Simulation summary

At the DFT-r2SCAN level, TaMo6 (I4/mmm) shows a volume of 15.9 Å³/atom.

At the DFT-r2SCAN level, Al6Si5 (R-3c) (-1% uniaxial strain along [0001]) shows a volume of 19.1 Å³/atom.

At the MACE-MPA-0 (machine-learned potential) level, Ti3Ni2Ga3 (P-62m) shows a volume of 14.6 Å³/atom.

At the r2SCAN+D3(BJ) level, PtS2 (R-3m) (at 6 GPa) shows a volume of 19.6 Å³/atom. When PtS2 (P-3m1) at ambient pressure is measured, the volume is 18.26 Å³/atom (diffraction).